{"formula": "lead tungsten molybdenum oxide Pb2WMoO8", "sg": "I-4", "case": "+3% biaxial strain in the (100) plane, other dimensions held", "xc": "GGA-PBE", "theoretical smallest direct gap [eV]": 3.219}
{"formula": "Cd5S3Se2", "sg": "R3m", "case": "-1% biaxial strain in the (0001) plane", "xc": "PBE0", "theoretical smallest direct gap [eV]": 2.274}
{"formula": "LiSbS2", "sg": "P-3m1", "xc": "GGA-PBE", "theoretical smallest direct gap [eV]": 1.145}
{"formula": "KBBF (Be2KBO3F2)", "case": "-1.5% biaxial strain in the (0001) plane", "measured": "unstrained Be2KBO3F2 (R32): optical gap = 8.45 eV (UV absorption edge)", "xc": "PBE0@PBE", "theoretical smallest direct gap [eV]": 8.477}